DFT results

| compound | space group | system | experiment | theory | remark | result |
|---|---|---|---|---|---|---|
| Na4PdPtAs4 | C2/m | - | - | PET-OMat-S (machine-learned potential) | - | isotropic shear modulus μ (Hill approximation) 12.31 GPa; Young's modulus E in the Hill approximation 32.32 GPa; maximum zone-centre phonon frequency ω_max of the modelled cell 265.9 cm⁻¹; mixing enthalpy with respect to Cmcm Na₂PdAs₂ and Cmcm Na₂PtAs₂ 0.178 meV per atom; Poisson's ratio νH in the Hill approximation 0.313; longitudinal wave speed cL in a polycrystal 3.003 km s⁻¹ |
| ordered Hf₀.₅Zr₀.₅Se₂ | I4̄m2, tetragonal | (100) facet, 5.3 Å thick | - | HSE06 hybrid DFT | - | theoretical electronic band gap 1.6 eV |
| Zn3CdTeSe3 | R3m | - | - | GLLB-SC | - | theoretical electronic band gap 1.6 eV |
| cubic ZrO₂ | Fm3̄m, cubic | neutral lithium in an interstitial position, Zr-rich limit, 24-atom supercell | - | DFT (PBEsol) | doubtful: it includes the strain energy of another functional's geometry | formation energy 1.6 eV |
| Si₂GeO₆ | C222, orthorhombic | - | - | RPBE | doubtful: it includes the strain energy of another functional's geometry | mixing enthalpy with respect to P6422 SiO₂ and P6422 GeO₂ 9.803 meV per atom |
| rutile GeO2 | P42/mnm | (001) surface, 7.3 Å film | - | PBE+D3(BJ) | - | ionization potential 7.0 eV |
| TiSiC₂ | P3m1, trigonal | carbon-site boron (next to 3 Si and 1 Ti), 25% B substitution | - | r2SCAN meta-GGA | - | lattice parameter a 3.229 Å; lattice constant c 10.97 Å; mean distance between the dopant and its 4 nearest neighbours 2.096 Å; per-atom volume change ΔV/V0 5.832 % |
| B19 IrW | - | - | volume 14.78 Å³/atom (diffraction) | PET-MAD-S 1.6 (machine-learned potential) | - | cell volume per atom 15 Å3/atom |
| VHfO₄ | Cmmm, orthorhombic | (010) facet, 13.3 Å thick | - | DFT (PBE) | - | WF 5.2 eV |
| Ta2VCo6Ni3 | R3m | - | - | WC | doubtful: it includes the strain energy of another functional's geometry | mixing enthalpy with respect to R3̄m VCo₂Ni and R3̄m TaCo₂Ni 15.07 meV per atom |
| CaV2O6 | C2/m | (110) surface, 3.4 Å film | - | DFT (PBEsol) | - | theoretical electronic band gap 2.7 eV |
| Al₂CuIr | P4/mmm, tetragonal | aluminum-site zinc, 6.25% Zn substitution | - | DFT (PBEsol) | - | D(E) averaged from about 0.4 eV below to about 0.4 eV above EF 0.269 states/eV per atom |